DFT results

[PET-OMAD-S (machine-learned potential)] C15 TaV2, biaxial ε_∥ = +3.6%, (001) plane: V/N = 15 A^3/atom; vs measured: unstrained TaV2 (Fd-3m): volume = 15.29 Å³/atom (diffraction)
[DFT-LDA] tetragonal SnS2 (tin disulfide) (I4/m): V/N = 26 A^3/atom
[GGA-PBEsol] tetragonal V2Ir3Cu3 (P-4m2), under 10 GPa: V/N = 12 A^3/atom
[GGA-PBE] hexagonal K3Cl2Br (P-6m2): lowest zone-centre optic mode frequency (negative when imaginary) = 52.01 cm-1
[MACE-MPA-0 (machine-learned potential)] trigonal SnSi4C5 (P3m1), biaxial ε_∥ = -0.75%, (0001) plane: E(ε) − E(0) = 1.890 meV/atom, average in-plane normal stress (+ tensile, − compressive) = -3.525 GPa
[GGA-PBE] rhombohedral PbHfO2F2 (R3m): ΔH_f = -2.8 eV atom⁻¹
[vdW-DF-C09] FeCo3PtNi3 (P-4m2): D(E) averaged from about 0.2 eV below to about 0.2 eV above E_F = 1.044 states/eV per atom, spin polarisation of the electronic states near the Fermi level = -59.15 %, maximum site-projected spin moment = 2.603 μ_B
[r2SCAN+D3(BJ)] cubic Ta (tantalum) (Im-3m): calculated band gap E_g = 0.0 eV; vs measured: band gap = 0 eV (a metal, no gap)
[GGA-PBE] Ti3CrN4 (C2/m): net magnetization = 0.1 μB per atom
[MACE-MPA-0 (machine-learned potential)] cubic YZr3 (Pm-3m): bulk elastic modulus = 74 GPa
[MACE-MPA-0 (machine-learned potential)] stishovite (silica) (P42/mnm): shear modulus (VRH average) = 202.3 GPa, aggregate Young's modulus Y (VRH) = 489.5 GPa, c11 = 410.3 GPa, c12 = 165.8 GPa, c13 = 193.1 GPa, c33 = 682.5 GPa; vs measured: shear modulus = 220.3 GPa (stishovite), Young's modulus = 531 GPa (ultrasonic sound velocities), C11 = 453 GPa (stishovite (rutile structure), 298 K), C12 = 199 GPa (single crystal, Brillouin scattering), C13 = 203 GPa (stishovite (rutile structure), 298 K), C33 = 776 GPa (stishovite (rutile structure), 298 K)
[MACE-MPA-0 (machine-learned potential)] cubic MoCo2 (Fd-3m): V/N = 12 A^3/atom
[GGA-PBEsol] tetragonal Nb2O5 (niobium pentoxide) (I4/mmm): calculated band gap E_g = 1.0 eV; vs measured: Nb2O5 (phase not stated): band gap = 3.48 eV
[PET-MAD-S 1.6 (machine-learned potential)] trigonal Ga5InN4As2 (P3m1): bulk elastic modulus = 80 GPa
[DFT-LDA] cubic CoCu2 (Fm-3m) (remark: without LO-TO splitting): ω_max(Γ) = 269 cm-1
[PBE0] CdMnSe2 (Cm), +2.25% uniaxial strain along [001]: maximum site-projected spin moment = 4.335 μ_B
[MS2] Ga2Al2N3P (Pmm2): ΔH_f = -0.8 eV atom⁻¹
[PBE+D3(BJ)] SbSBr (Pnma), +2.4% biaxial strain in the (100) plane, other dimensions held (remark: doubtful: the k-points may have missed a band edge, or a crossing of bands): electron effective mass = 0.41 m_0
[revTPSS] tetragonal Cu2NiPbS4 (I-4), -0.8% uniaxial deformation along [001]: D(E) averaged from about 0.2 eV below to about 0.2 eV above E_F = 0.623 states/eV per atom
[GGA-PBE] MgZn5S3Se3 (P3m1): ρ_calc = 4.252 g/cm³, average nearest-neighbor distance ⟨d_NN⟩ = 2.409 angstrom, length of lattice vector a = 3.975 angstrom, lattice constant c = 19.53 angstrom, average nearest-neighbor distance at the 4-coordinate Zn site = 2.436 angstrom
[GGA-PBE] WTe2 (tungsten ditelluride), 2D sheet, under an in-plane biaxial strain of -1.5%: reciprocal of the direction-averaged inverse hole effective mass = 0.439 m_0, E(ε) − E(0) = 6.453 meV/atom, mean in-plane stress (σ_xx + σ_yy)/2 (negative in compression) = -1.660 N/m
[GGA-PBEsol] IrNi5Cu2Al8 (Cmmm), -1% biaxial strain in the (001) plane: V/N = 12 A^3/atom
[MACE-MPA-0 (machine-learned potential)] tetragonal AuSbZr2O6 (P4/mmm) (remark: without LO-TO splitting): ω_max(Γ) = 703 cm-1
[PBE+U] cubic Na4MgFe3F12 (Im-3m): calculated k-mesh bandgap (can be wider than the actual bandgap, values under 0.1 eV given as 0) = 2.38 eV
[r²SCAN] tetragonal In2GaAl3P6 (P-4m2), biaxial ε_∥ = -3%, (110) plane: V/N = 21 A^3/atom
[r2SCAN+rVV10] Sr2ZrSnO6 (I4/m), +0.75% biaxial strain in the (001) plane: calculated band gap E_g = 4.7 eV
[PET-OMAD-S (machine-learned potential)] monoclinic InAl2AsP2 (Cm) (remark: without LO-TO splitting): ω_max(Γ) = 431 cm-1
[HSE06@PBE] rhombohedral LaLuAl2O6 (R32), -1% uniaxial deformation along [0001]: calculated direct gap E_g,dir = 7.229 eV
[GFN1-xTB (tight binding)] trigonal NbMoS2Se2 (P3m1), biaxial ε_∥ = -1.2%, (0001) plane: V/N = 18 A^3/atom
[GGA-PBE] orthorhombic HfZr2GeO8 (C222) (remark: doubtful: it includes the strain energy of another functional's geometry): ΔH_f = -2.9 eV atom⁻¹
[MS2] monoclinic ScTaPb2Ge2 (C2): calculated band gap E_g = 0.0 eV
[PBE+D3(BJ)] tetragonal K2NaCl3 (I4/mmm), biaxial ε_∥ = -1%, (001) plane: V/N = 27 A^3/atom